According to HSE06, KLiCdO₂ [#156] has a calculated Eg^dir of 2.731 eV. According to PBEsol, KSr₂InBr₆ [#146] has a calculated Eg^dir of 3.476 eV. At the r²SCAN+D3(BJ)-ATM level, bismuth tantalate (BiTaO₄) [#88] shows a calculated Eg^dir of 3.982 eV. As measured, BiTaO4 (P-1) has a band gap of 3.06 eV (powder, UV-vis diffuse reflectance). According to HSE06+D3(BJ), ZrTiS4 [P-3m1] has a calculated Eg^dir of 1.220 eV. According to OFR2, ordered Cs₁.₅K₀.₅AuAs₀.₅P₀.₅ [#6] has a calculated Eg^dir of 0.987 eV. According to TASK, CuAlSTe [Cc] (+1% biaxial strain in the (001) plane) has a calculated Eg^dir of 2.258 eV. At the AM05 level, YMoN₃ [#40] (under biaxial strain of -0.75% in the (010) plane) shows a calculated Eg^dir of 1.369 eV. According to sX-LDA, TiOsIrAl [#216] has a calculated Eg^dir of 0.685 eV. According to HSE06, GeS2 [P3121] (-1.5% biaxial strain in the (0001) plane) has a calculated Eg^dir of 3.067 eV, a strain-induced change in total energy of 2.057 meV per atom and a mean in-plane normal stress in the tension-positive convention of -0.963 GPa. At the LDA level, Cs₂CdS₂ [#72] (under biaxial strain of +1.6% in the (010) plane, other dimensions fixed) shows a calculated Eg^dir of 2.116 eV. At the HSE06 level, ScGaAlN₃ [#107] (under biaxial strain of +4.5% in the (110) plane) shows a calculated Eg^dir of 2.062 eV, a strain-induced change in total energy of 42.37 meV per atom and a mean in-plane normal stress in the tension-positive convention of 13.52 GPa. According to evGW@r²SCAN, Li₂NaInCl₆ [#146] (under biaxial strain of -0.8% in the (10-10) plane) has a calculated Eg^dir of 7.367 eV.